With PBEsol, we obtain for tetragonal CsMgAgTe2 (I-4m2) a θD from elastic constants of 159.4 K.
With r2SCAN, we obtain for cubic TaRuRhGa (F-43m) an average DOS within approximately ±0.2 eV of the Fermi level of 0.918 states/eV per atom and a mean carrier speed at the Fermi energy of 2.437 10⁵ m/s.
With HSE06, we obtain for rhombohedral Ti3N2 (R3m) an average DOS within approximately ±0.2 eV of the Fermi level of 0.341 states/eV per atom.
Calculations on orthorhombic Sr2Bi3 (Immm) with PBEsol yield a ρ_calc of 7.744 g/cc, a mean NN distance of 3.333 Å, a lattice parameter a of 4.552 Å, a lattice parameter b of 7.929 Å, a unit cell dimension c of 9.532 Å and a Sr-site bond length averaged over the 8 nearest neighbours of 3.508 Å.
Calculations on Hf2ZnCd (P4/mmm) with PBEsol yield a product of resistivity and electron mean free path in the ab plane of 9.030 10⁻¹⁶ Ω m², a (ρλ)_c of 22.51 10⁻¹⁶ Ω m², an isotropic Poisson ratio (VRH) of 0.334, a polycrystalline longitudinal sound velocity of 3.775 km s⁻¹, a vt (polycrystal) of 1.883 km s⁻¹ and a θD from elastic constants of 236.8 K.
Calculations on In2Al4N5P (P3m1) with PBEsol yield a compression modulus of 145 GPa.
Calculations on tetragonal TaP (I4_1md) (under uniaxial strain of -2.4% in the [110] direction) with r2SCAN yield a lattice parameter a of 3.282 Å, a unit cell dimension c of 11.55 Å, a ρ_calc of 11.32 g/cc, a mean NN distance of 2.491 Å, a shortest Ta–neighbor distance in the first coordination shell of 2.491 Å and a longest Ta–X distance (X = first-shell neighbor) of 2.543 Å. In the lab, unstrained TaP (I41md) shows a density of 11.1 g/cm³ (given as specific gravity). In the lab, unstrained TaP (body-centred tetragonal, non-centrosymmetric, I41md) shows a = 3.32, c = 11.34 Å (single crystal, 300 K, x-ray diffraction).
With HSE06+D3(BJ), we obtain for monoclinic As4O5 (P2_1/m) (remark: doubtful) a directional harmonic mean hole mass ⟨1/mh*⟩⁻¹ of 3.431 m_0.
With DD-RSH-CAM, we obtain for orthorhombic GeS2 (Pna2_1) (at the lattice parameters of SiS2) a calculated energy gap of 3.9 eV. Measurements on unstrained GeS2 (amorphous) find an optical gap of 3.07 eV.
Calculations on Na2LaO6I (R-3) (+2% biaxial strain in the (11-20) plane) with PBEsol yield an ε(0) of 25.
Calculations on rhombohedral CsSr2O6I (R-3) with LDA yield an enthalpy of formation of -2.0 eV/atom.
Calculations on trigonal Hf3MoSe5Te3 (P3m1) with PBEsol+DMFT yield a highest long-lived on-site d-electron moment in the paramagnetic (PM) phase of 0.564 Bohr magnetons, a largest equal-time local magnetic moment of any d shell of 1.992 Bohr magnetons and a quasi-particle mass in units of the bare band mass of 1.216.
With PET-OMAD-S (machine-learned potential), we obtain for W2Mo4RuIr (Pmmm) (remark: without LO-TO splitting) a maximum zone-center phonon frequency (no LO-TO splitting) of 267 1/cm.
With HSE06, we obtain for tetragonal Nb3NiMo4 (P4/mmm) a calculated energy gap of 0.0 eV.
With PET-OMAD-S (machine-learned potential), we obtain for monoclinic Zn2HgSbI3 (Pm) (remark: without LO-TO splitting) a maximum zone-center phonon frequency (no LO-TO splitting) of 221 1/cm.
With r2SCAN, we obtain for tetragonal CuGa3P2Te2 (P-4m2) an atomic volume of 24 Å^3/atom.